{"compound": "LaLuSc₂O₆", "space_group": "No. 164", "method": "SevenNet-0 (machine-learned potential)", "B0 [GPa]": 151}
{"compound": "InN", "method": "PBE", "V/N [Å^3/atom]": 16.5, "measured": "volume = 15.39 Å³/atom (diffraction)"}
{"compound": "TaV₃C₄", "space_group": "No. 65", "method": "PET-OMAD-S (machine-learned potential)", "E_form [eV atom⁻¹]": -0.54}
{"compound": "4H-ZnS", "system": "(0001) in-plane biaxial strain of -3%", "method": "PBE", "strain energy per atom [meV/atom]": 18.02, "average in-plane stress (tensile positive) [GPa]": -4.772}
{"compound": "SnGeSe₂", "space_group": "No. 11", "method": "rev-vdW-DF2", "length of lattice vector a [Å]": 4.425, "lattice parameter b [Å]": 4.049, "unit-cell parameter c [Å]": 11.43, "density ρ [g/cc]": 5.665, "mean NN distance [Å]": 2.653, "lattice angle β of the conventional cell [°]": 90.77}
{"compound": "WPBr", "space_group": "No. 187", "method": "LDA", "V/N [Å^3/atom]": 17.5}
{"compound": "FeBi2O4", "space_group": "P4/ncc", "method": "PBE+U", "magnetic moment per atom [μB per atom]": 0.00}
{"compound": "Ru₄GeSi₃", "space_group": "No. 146", "method": "PET-OMat-S (machine-learned potential)", "remark": "without LO-TO splitting", "highest phonon wavenumber at q = 0 (without LO–TO splitting) [1/cm]": 420}
{"compound": "Ni", "method": "PBE", "magnetic moment per atom [μB per atom]": 0.62, "measured": "saturation moment per atom = 0.6 μB (bulk value)"}
{"compound": "Cd₂Hg₂ZnS₅", "space_group": "No. 44", "method": "PBE+D3", "V/N [Å^3/atom]": 24.2}
{"compound": "SrMnSO₂", "space_group": "No. 123", "method": "PET-OMat-S (machine-learned potential)", "remark": "not the ground state", "polycrystalline shear modulus in the Voigt-Reuss-Hill approximation [GPa]": 38.16, "isotropic Young's modulus in the Voigt–Reuss–Hill (VRH) scheme [GPa]": 98.40, "elastic stiffness constant C11 [GPa]": 156.1, "elastic stiffness constant C12 [GPa]": 93.73, "elastic stiffness constant C13 [GPa]": 23.79, "elastic stiffness constant C33 [GPa]": 128.6}
{"compound": "YLuO₃", "space_group": "No. 194", "method": "PBEsol", "V/N [Å^3/atom]": 14.4}
{"compound": "ZnHfO3", "space_group": "Cm", "method": "PBEsol", "directional harmonic mean hole mass ⟨1/mh*⟩⁻¹ [m_0]": 2.555}
{"compound": "In₂NP", "space_group": "No. 160", "method": "PBE", "V/N [Å^3/atom]": 21.0}
{"compound": "InSb", "space_group": "No. 129", "method": "optB88-vdW", "V/N [Å^3/atom]": 30.6, "measured": "InSb (F-43m): volume = 33.98 Å³/atom (diffraction)"}
{"compound": "TiBr₂", "space_group": "No. 225", "method": "PBEsol", "density ρ [g/cc]": 4.981, "mean NN distance [Å]": 2.822, "length of lattice vector a [Å]": 6.518, "average distance from the Br site to its 10 nearest neighbors [Å]": 3.084, "measured": "TiBr2 (CdI2 type, P-3m1): density = 4.66 g/cm³ (X-ray diffraction)"}
{"compound": "Sr₂ScBiO₆", "space_group": "No. 15", "method": "PBEsol", "density ρ [g/cc]": 6.372, "mean NN distance [Å]": 2.179, "length of lattice vector a [Å]": 8.132, "lattice parameter b [Å]": 8.214, "unit-cell parameter c [Å]": 8.195, "lattice angle β of the conventional cell [°]": 90.04}
{"compound": "Pb₂HfTiO₆", "space_group": "No. 225", "method": "r²SCAN", "effective mass of electrons [m_0]": 0.85}
{"compound": "Li3In", "space_group": "Fm-3m", "system": "on the lattice of Li3Cd", "method": "PBEsol", "elastic stiffness constant C44 [GPa]": 28.68, "Hill-averaged Poisson ratio": 0.253}
{"compound": "Zr₅CuPb₃", "space_group": "No. 193", "system": "(10-10) in-plane biaxial strain of +0.5%", "method": "EAM (force field)", "V/N [Å^3/atom]": 26.1}
{"compound": "Ru", "method": "WC", "V/N [Å^3/atom]": 13.5, "measured": "volume = 13.55 Å³/atom (diffraction)"}
{"compound": "Hf₃Zr", "space_group": "No. 25", "system": "under 1 GPa", "method": "LDA", "electronic DOS in a window of about ±0.2 eV centered on the Fermi energy [states/eV per atom]": 0.827, "avg. Fermi velocity vF [10⁵ m/s]": 3.203}
{"compound": "TiRh₂Al", "space_group": "No. 123", "method": "MACE-MPA-0 (machine-learned potential)", "wavenumber of the lowest-lying optical phonon at the Brillouin zone centre (negative if imaginary) [1/cm]": 103.2}
{"compound": "GeTe", "system": "isolated sheet", "method": "PBEsol", "mean NN distance [Å]": 2.699, "thickness d from the bottommost to the topmost atom [Å]": 3.038, "length of lattice vector a [Å]": 4.175, "lattice parameter b [Å]": 4.229, "average distance from the Te site to its 3 nearest neighbors [Å]": 2.812}
{"compound": "WPb₂", "space_group": "No. 180", "method": "PBEsol", "electronic DOS in a window of about ±0.2 eV centered on the Fermi energy [states/eV per atom]": 0.690}
{"compound": "TiSiO₄", "space_group": "No. 82", "method": "PBE", "E_form [eV atom⁻¹]": -2.92}
{"compound": "Au₃Ag₃Sb₂", "space_group": "No. 187", "method": "PW91", "electronic DOS in a window of about ±0.2 eV centered on the Fermi energy [states/eV per atom]": 0.285}
{"compound": "HfZrN₂", "space_group": "No. 123", "system": "ordered, space group P4/mmm, 67% unlike pairs", "method": "PET-OMat-S (machine-learned potential)", "ΔE vs. P4mm order [meV/atom]": 5.274}
{"compound": "WCrO₆", "space_group": "No. 123", "system": "under 3 GPa", "method": "PBEsol", "remark": "doubtful", "length of lattice vector a [Å]": 5.197, "unit-cell parameter c [Å]": 3.713, "density ρ [g/cc]": 5.495, "mean NN distance [Å]": 1.811, "average distance from the Cr site to its 6 nearest neighbors [Å]": 1.808}
{"compound": "GeZrO4", "space_group": "Cmmm", "method": "PBEsol", "effective mass of electrons [m_0]": 0.35}
{"compound": "alpha-GeSe", "method": "SCAN", "remark": "doubtful: it includes the strain energy of another functional's geometry", "E_form [eV atom⁻¹]": -0.18, "measured": "formation enthalpy = -50.3 kJ/mol (298.15 K, fluorine combustion calorimetry)"}
{"compound": "orthorhombic MgSiN₂", "space_group": "No. 33", "system": "-2% strain applied along the [100] axis", "method": "HSE06@PBE", "calculated minimum direct band gap [eV]": 5.872, "measured": "MgSiN2 (Pna21): smallest direct gap = 6.35 eV (film, optical transmittance)"}